DFT results

Compound	Symmetry	Case	Method	Remark	Result	measured
CaMg2P2O8	P-3	-	DFT (r2SCAN)	-	ρ_calc 2.663 g/cm3; average nearest-neighbor distance 1.651 angstrom; lattice parameter along the a axis 5.150 angstrom; length of lattice vector c 7.564 angstrom; average Ca-site bond length (6 nearest neighbors) 2.400 angstrom	-
SrCuBi	P-6m2	-	DFT (r2SCAN)	without LO-TO splitting	highest-frequency Γ mode without LO–TO splitting 168 cm^-1	-
Pt1 S4 Se2 Sn2	C2/m, monoclinic	-	GW (G0W0@HSE06)	-	calculated band-gap energy 1.5 eV	-
CuAu-I-type Ga2AsSb	-	-	PET-OMAD-S (machine-learned potential)	-	volume 26 A^3/atom	-
C4 Ca1 Y1	Cmmm, orthorhombic	-	hybrid DFT (HSE06)	-	calculated band-gap energy 0.0 eV	-
Al1 Mg1 Ru1	Pmmm, orthorhombic	-	DFT (LDA)	-	net magnetization 0.0 μ_B/atom	-
Ag1 Cu2 Mg3	P-3m1, trigonal	-	DFT (LDA)	-	density of electronic states g(E) within roughly 0.2 eV on either side of the Fermi level 0.297 states/eV per atom	-
wurtzite-stannite MgCu2SiS4	-	+0.5% biaxial strain parallel to (001)	DFT (PBEsol)	-	volume 18 A^3/atom	unstrained MgCu2SiS4 (Pmn21): volume 18.83 Å³/atom (293 K, diffraction)
Ag1 Na1 Rb2 Se4 Ti1	C222, orthorhombic	-	DD-r²SCANH	-	calculated direct band gap 3.190 eV	-
Pt3 S4 Se4	R3, rhombohedral	-	DFT (PBEsol)	-	density of electronic states g(E) within roughly 0.4 eV on either side of the Fermi level 0.606 states/eV per atom; maximum zone-centre vibrational frequency of the computational cell 295.5 cm^-1	-
Hg1 Ni1 Sn2 Y1	I-4m2, tetragonal	-	optB86b-vdW	-	ΔEf -0.2 eV per atom	-
ScGa2AlN4	Amm2	-0.75% uniaxial strain along [100]	DFT (r2SCAN)	-	volume 12 A^3/atom	-